DFT results

DFT-LDA gives Mg2HgZn2Te5 in R3m a theoretical E_gap of 0.73 eV.

AM05 predicts that ordered Mg0.4Cd0.6S in R3m (+1.5% biaxial strain in the (0001) plane) has an atomic volume of 24.8 Å^3/atom.

r²SCAN gives TiAuSi2 in P4/mmm an in-plane ρ0 × λ (⊥ c) of 11.93 10⁻¹⁶ Ω m² and a ρλ figure of merit for c-axis transport of 10.13 10⁻¹⁶ Ω m².

HSE predicts that CaAg2P in Cm has a density of states within about 0.2 eV of the Fermi energy of 0.344 states/eV per atom and a mean carrier speed at the Fermi energy of 5.160 10⁵ m/s.

HLE17 gives ZrRhAs in F-43m a hole eff. mass (directional harmonic avg.) of 0.345 m_e.

HSE gives Cu2SnSTeSe in P21 a theoretical E_gap of 0.60 eV.

r²SCAN gives chalcopyrite CuGaSe2 in I-42d (at 2 GPa) (remark: without LO-TO splitting) a highest optical phonon frequency at Γ of 255 cm-1. Experimentally, CuGaSe2 (I-42d) at ambient pressure has a highest zone-centre phonon of 257 cm⁻¹ (polarised infrared reflectivity).

HSE predicts that ordered In0.75Ga0.25N in I-42m (remark: doubtful: it includes the strain energy of another functional's geometry) has a ΔHf of -0.05 eV atom⁻¹.

GGA-PBEsol predicts that LiIBr2 in P63/mmc (+2% uniaxial strain along [1-100]) (remark: without LO-TO splitting) has a highest optical phonon frequency at Γ of 254 cm-1.

GGA-PBEsol gives WMoSiN in Pmm2 a ΔHf of -0.23 eV atom⁻¹.

mBEEF gives Ca2Mn4N2AsP in Amm2 (remark: not the ground state; doubtful: it includes the strain energy of another functional's geometry) a ΔHf of -0.61 eV atom⁻¹.

GGA-PBEsol predicts that VTiB2 in Amm2 (at 10 GPa) (remark: without LO-TO splitting) has a highest optical phonon frequency at Γ of 829 cm-1.

GGA-PBEsol gives BaSrB2S5 in P1 an atomic volume of 25.9 Å^3/atom.

PET-OMAD-S (machine-learned potential) predicts that Rb2Na2MgZn3P4 in Fmm2 has a Voigt–Reuss–Hill shear modulus of 15.21 GPa, a modulus of elasticity (Hill average) of 38.02 GPa, a Γ-point frequency of the computational cell's topmost phonon branch of 343.3 cm-1, a Poisson's ratio (Hill) of 0.249, a longitudinal sound velocity vl (polycrystalline) of 3.665 km/s and a S-wave velocity of the polycrystalline material of 2.118 km/s.

r²SCAN gives MgZn2PBr3 in Pm (on the lattice of CdZn2PBr3) a theoretical E_gap of 2.38 eV.

DFT-LDA predicts that iron palladium in I41/amd (+1% biaxial strain in the (001) plane, other dimensions held) has a theoretical E_gap of 0.00 eV.